DFT results

With r2SCAN+rVV10, we obtain for BaCaGe (space group P4/nmm) a ΔH_f of -0.73 eV per atom.
Calculations on LaPd2Pt (space group P4/mmm) with r2SCAN+rVV10 yield a ΔH_f of -0.86 eV per atom.
Calculations on Ba2P (space group Fm-3m) with DFT-r2SCAN yield a ΔH_f of -1.02 eV per atom.
Calculations on CuInGa3 (space group I4mm) with DFT-r2SCAN yield a ΔH_f of 0.00 eV per atom.
Calculations on Ti3SnC2 (space group R3m) with DFT-r2SCAN yield a ΔH_f of -0.87 eV per atom.
Calculations on ThCl2 (space group R-3m) with rev-vdW-DF2 yield a ΔH_f of -1.97 eV per atom.
With DFT-r2SCAN, we obtain for LuNi5 (space group P6/mmm) a ΔH_f of -0.30 eV per atom.
Calculations on In4SiP (space group P-3m1) with DFT-r2SCAN yield a ΔH_f of -0.02 eV per atom.
Measurements on Ga2Se3 (phase not stated) find a formation enthalpy of -405.85 kJ/mol, or -0.84127 eV/atom (298 K). Calculations on monoclinic Ga2Se3 with DFT-HSE06 yield a ΔH_f of -0.70 eV per atom.
With DFT-r2SCAN, we obtain for cubic Heusler LuPt2In a ΔH_f of -1.02 eV per atom.
Experiment gives TiAl3 (I4/mmm) a formation enthalpy of -147.7 kJ/mol (298 K, direct reaction calorimetry). With DFT-r2SCAN, we obtain for D022 TiAl3 (space group I4/mmm) a ΔH_f of -0.43 eV per atom.
Calculations on Na5Ir2(HF2)F10 (space group C2) (nonmagnetic calculation) with DFT-r2SCAN yield a ΔH_f of -2.28 eV per atom.
Calculations on CaAuGa (space group Pnma) with DFT-r2SCAN yield a ΔH_f of -0.77 eV per atom.
Calculations on Ti3InC2 (space group R3m) with DFT-PBEsol yield a ΔH_f of -0.81 eV per atom.
With DFT-r2SCAN, we obtain for NaScF4 (space group I4/mcm) a ΔH_f of -3.82 eV per atom.
With DFT-r2SCAN, we obtain for Li2PoO3 (space group C2/c) a ΔH_f of -1.54 eV per atom.
Calculations on Li2In2SiSe4 (space group Ibam) with r2SCAN+rVV10 yield a ΔH_f of -0.76 eV per atom.
With DFT-HSE06, we obtain for ordered CuGaSe1.5S0.5 (space group Pm) a ΔH_f of -0.64 eV per atom.
With DFT-r2SCAN, we obtain for NaBaRhH6 (space group F-43m) a ΔH_f of -0.56 eV per atom.
Calculations on CaSnSiS4 (space group Pnma) with r2SCAN+rVV10 yield a ΔH_f of -1.16 eV per atom.
Calculations on Ba2Ru2AuB2 (space group I4/mmm) with DFT-PBEsol yield a ΔH_f of -0.37 eV per atom.
Calculations on TcIrB4 (space group Pmm2) with r2SCAN+rVV10 yield a ΔH_f of -0.30 eV per atom.
Calculations on CsMg2Bi2 (space group I4/mmm) with DFT-r2SCAN yield a ΔH_f of -0.48 eV per atom.
Calculations on AgZrTe5 (space group Cmcm) with r2SCAN+rVV10 yield a ΔH_f of -0.44 eV per atom.
With DFT-r2SCAN, we obtain for Li2Ni6Sn7 (space group P3m1) a ΔH_f of -0.19 eV per atom.
With DFT-r2SCAN, we obtain for Na2AgAuF4 (space group P2/m) a ΔH_f of -1.98 eV per atom.
With r2SCAN+rVV10, we obtain for CeCl2F6 (space group I-42m) a ΔH_f of -2.34 eV per atom.
With r2SCAN+rVV10, we obtain for TiGePo (space group R-3m) a ΔH_f of -0.42 eV per atom.
Calculations on NaAgSn2Te4 (space group R-3m) with r2SCAN+rVV10 yield a ΔH_f of -0.40 eV per atom.
Calculations on BaCaPBr (space group R3m) with r2SCAN+rVV10 yield a ΔH_f of -1.80 eV per atom.
With DFT-r2SCAN, we obtain for KZnGaCl4 (space group Pnma) a ΔH_f of -1.47 eV per atom.
With DFT-r2SCAN, we obtain for LiGe2N3 (space group Cmc2_1) a ΔH_f of -0.45 eV per atom.